When tetragonal Ag1 Bi1 F4 (I41/amd) is calculated with PBEsol+D3, the volume per atom is 15.0 Å^3/atom. When cubic Ba2 O6 Sn1 Zr1 (Fm-3m) is calculated with r2SCAN+rVV10, the volume per atom is 14.3 Å^3/atom. When CsNaTe (P-6m2) is calculated with r2SCAN+D3(BJ), the volume per atom is 42.2 Å^3/atom. We ran r2SCAN on SiC2N4 (Pn-3m) and found that its volume per atom is 20.9 Å^3/atom. When SnGeSeTe (P4mm) (at 4.5 GPa) is calculated with SOGGA11, the volume per atom is 24.0 Å^3/atom. We ran HSE06 on rhombohedral NaN3 and found that its volume per atom is 14.9 Å^3/atom. When monoclinic Ba1 Hf1 P2 (C2/m) is calculated with HSE06, the volume per atom is 24.5 Å^3/atom. We ran PBEsol on rhombohedral Br3 Cs1 Sn1 (R-3c) and found that its volume per atom is 37.9 Å^3/atom. When CaPdAgZn (R3m) is calculated with HSE06, the volume per atom is 21.3 Å^3/atom. When rhombohedral Co1 La2 Ni1 Se6 (R-3) is calculated with r2SCAN, the volume per atom is 21.6 Å^3/atom. When HfPtAg2 (I4/mmm) is calculated with r2SCAN, the volume per atom is 17.3 Å^3/atom. We ran HSE03 on HgSiF6 (R-3) and found that its volume per atom is 13.5 Å^3/atom. We ran AM05 on rhombohedral Ag1 Rh1 Te2 (R-3m) and found that its volume per atom is 26.9 Å^3/atom. We ran r2SCAN on rhombohedral Nb1 O3 Tl1 (R3m) and found that its volume per atom is 13.9 Å^3/atom. When orthorhombic ordered In0.2Al0.8Sb0.2As0.8 (Imm2) is calculated with HSE06, the volume per atom is 25.2 Å^3/atom. When K2H2TeS (Cm) is calculated with PET-MAD-S 1.6+D3(BJ) (machine-learned potential), the volume per atom is 24.3 Å^3/atom. We ran PET-OMat-S (machine-learned potential) on Ba5Ta4O15 (P-3m1) (+1.6% uniaxial strain along [1-100]) and found that its volume per atom is 15.0 Å^3/atom. Experimentally, unstrained Ba5Ta4O15 (P-3m1) has a volume of 14.29 Å³/atom (298 K, diffraction). When tetragonal Mo2 Sb1 Ti1 (P42/mmc) is calculated with BEEF-vdW, the volume per atom is 16.9 Å^3/atom. We ran BEEF-vdW on cubic Hg1 O2 (Pa-3) (at p = 5 GPa) and found that its volume per atom is 14.1 Å^3/atom. In the lab, Hg1 O2 (Pbca) at ambient pressure shows a volume of 14.62 Å³/atom (diffraction). We ran r2SCAN on monoclinic Cu2 Ge1 O3 (Cc) and found that its volume per atom is 12.4 Å^3/atom. We ran PBEsol on orthorhombic ordered In0.2Ga0.2Al0.6P (Imm2) (-1% (001) biaxial strain) and found that its volume per atom is 21.1 Å^3/atom. We ran r2SCAN on tetragonal ordered KMg0.5Zn0.5As (P-4m2) and found that its volume per atom is 25.3 Å^3/atom. We ran GAM on tetragonal Cu1 Pt1 W1 (P4/nmm) and found that its volume per atom is 14.6 Å^3/atom. When monoclinic ordered LuHf0.5Zr0.5NO2 (C2) is calculated with MACE-MPA-0+D3(BJ) (machine-learned potential), the volume per atom is 12.9 Å^3/atom.